Calculated properties

PET-OMAD-S (machine-learned potential) gives AlInScN$_3$ in C2/c, monoclinic a volume per atom of 10.8 Å^3/atom.
DFT (PBEsol) predicts that α-quartz germanium dioxide in P3$_2$21, trigonal (at a pressure of 1.5 GPa) (remark: without LO-TO splitting) has a top zone-centre optical mode of 898 cm-1. As measured, GeO2 (P3121) at ambient pressure has a highest zone-centre phonon of 960 cm⁻¹ (Raman).